Compound	Space group	Theory	Calculated band gap [eV]	observed
ordered Mg0.5Hg0.5Br	R-3m	HSE	2.79	-
SrBeAsP	P21/m	HSE	0.00	-
BaBiO2Cl	Cmcm	G0W0 with spin-orbit coupling	4.70	band gap = 3.71 eV (powder, UV-vis diffuse reflectance)
NH4InBr2	P-4m2	HSE	1.58	-
MgGeO3	C2/m	DD-r2SCANH with spin-orbit coupling	6.57	MgGeO3 (Pbca): optical gap = 5.68 eV (polycrystal, 295 K, diffuse reflectance)
MgHgO2	R-3m	r2SCANh	3.13	-
β-GaSe	P63/mmc	HSE06 with spin-orbit coupling	1.64	band gap = 2.0 eV
LiSi6S	C2/m	HSE	1.36	-
RbPH2	P21/m	DD-r2SCANH with spin-orbit coupling	4.36	-
TaCCl	Pmmn	HSE	0.00	-
Cu2AsPS2	C2221	HSE	1.39	-
GaSnO(BO3)	Pnma	r2SCAN+rVV10	3.29	-
Pt3In4	P4/mmm	r²SCAN	0.00	-
RbSnF3	R3c	DD-r2SCANH with spin-orbit coupling	6.96	-
CuGaCl4	P-42c	HSE	3.81	-
LiIn4F5	I4/m	HSE	1.24	-